First-principles data

[PBE0@PBE] rock salt CsCl, at 2 gigapascals: theoretical E_gap = 7.16 eV [experiment: CsCl (Pm-3m) at ambient pressure: band gap 8.3 eV]
[DFT-PBE] SnSe, freestanding sheet (remark: doubtful): ionization potential (IP) = 6.19 eV
[DFT-PBEsol] SnZr3Hf4 (space group Pmm2, No. 25), uniaxial [010] strain of -0.5%: distance from hafnium to the furthest atom in its first coordination sphere = 3.199 angstrom, mean lateral strain ε_lat = 0.152 %
[GFN1-xTB (tight binding)] SnSi4C5 (space group I-4m2), +3% biaxial strain in the (100) plane: average volume per atom = 12.2 Å^3/atom
[DFT-PBE] BiLaS3 (space group P3m1, No. 156): density = 5.557 g/cc, mean nearest-neighbour (NN) spacing = 2.836 angstrom, unit-cell edge length a = 4.583 angstrom, cell parameter along the c axis = 7.293 angstrom, average nearest-neighbor distance at the 4-coordinate Bi site = 2.757 angstrom
[DFT-HSE06] rutile GeO2 (space group P42/mnm, No. 136): theoretical E_gap = 3.53 eV [experiment: band gap 4.68 eV (rutile)]
[DFT-PBEsol] ZrGeO4 (space group Cmmm, No. 65): formation energy from the elements = -2.56 eV atom⁻¹
[PET-OMat-S (machine-learned potential)] half-Heusler PtYSb: average volume per atom = 24.1 Å^3/atom [experiment: volume 23.05 Å³/atom (diffraction)]
[DFT-r2SCAN] SnHfO2S (space group P4/mmm), at 2 GPa: mh* (harmonic average over directions) = 0.127 m0
[BLYP] ZnMg2O3 (space group P-3m1, No. 164), (0001) biaxial strain, ε = +2%: me* = 0.32 m0
[vdW-DF-cx] Zr2Hf5N7 (space group C2/m, No. 12), at 9 gigapascals: average volume per atom = 11.3 Å^3/atom
[GLLB-SC] HfSiO4 (space group P-421m, No. 113): theoretical Eg^dir = 6.116 eV
[PET-OMat-S (machine-learned potential)] GeSiO4 (space group C2), at 12 GPa: average volume per atom = 12.2 Å^3/atom
[DFT-PBEsol] Pd2Mn (space group Pnma, No. 62), (001) biaxial strain, ε = +1%: unit-cell edge length a = 5.452 angstrom, lattice parameter b = 3.969 angstrom, cell parameter along the c axis = 7.983 angstrom, density = 10.30 g/cc, mean nearest-neighbour (NN) spacing = 2.639 angstrom, minimum distance from Mn to its nearest neighbors = 2.635 angstrom
[PBE0@PBE] ordered WS1.5Se0.5 (space group Cm, No. 8), at 1 gigapascals: theoretical Eg^dir = 2.650 eV
[DFT-PBEsol] tetragonal TiPbO3 (space group P4mm, No. 99): VRH shear modulus G = 46.69 GPa, VRH-averaged elastic modulus E = 117.5 GPa, E − E(R3m) = -4.76 meV per atom, Voigt-Reuss-Hill Poisson ratio ν_VRH = 0.259, longitudinal wave velocity of the polycrystalline aggregate = 4.235 km s⁻¹, polycrystalline shear wave velocity = 2.416 km s⁻¹ [experiment: Young's modulus 81 GPa (298 K), Poisson's ratio 0.2 (perovskite, ceramic, approximate)]
[DFT (LDA)] ordered MoS1.5Se0.5 (space group P3m1, No. 156), +3.6% shear deformation between [11-20] and [0001]: theoretical Eg^dir = 1.406 eV
[DFT-PBE] TaHfC2 (space group P2/m, No. 10), +3.6% axial strain along [100] at fixed cross-section: mean nearest-neighbour (NN) spacing = 2.283 angstrom, minimum distance from Hf to its nearest neighbors = 2.304 angstrom, distance from hafnium to the furthest atom in its first coordination sphere = 2.373 angstrom
[MACE-MPA-0 (machine-learned potential)] Lu2AsBi (space group R-3m, No. 166): formation energy from the elements = -1.09 eV atom⁻¹
[DFT-PBE] SnSi5 (space group C2/m, No. 12), under biaxial strain of +3% in the (100) plane, other dimensions fixed: theoretical Eg^dir = 0.458 eV
[TPSS] ordered Sn0.5Si0.5O2 (space group P21/c, No. 14), +2% axial strain along [100] at fixed cross-section: mh* (harmonic average over directions) = 1.449 m0, ΔE vs. the undeformed cell = 4.102 meV per atom, uniaxial normal stress (compression negative) = 7.036 GPa
[DFT-PBEsol] ordered Sc0.5In0.5N (space group P4/mmm, No. 123), uniaxial [110] strain of -0.5%: ΔE vs. the undeformed cell = 0.282 meV per atom, uniaxial normal stress (compression negative) = -1.387 GPa
[DFT (LDA)] Al3ScB2N6 (space group Cm, No. 8) (remark: doubtful: it includes the strain energy of another functional's geometry): formation energy from the elements = -1.24 eV atom⁻¹
[DFT-HSE06] ScTeCl, freestanding sheet, uniaxial ΔL/L0 = +1.2% along the in-plane direction orthogonal to a shortest lattice vector: theoretical Eg^dir = 3.143 eV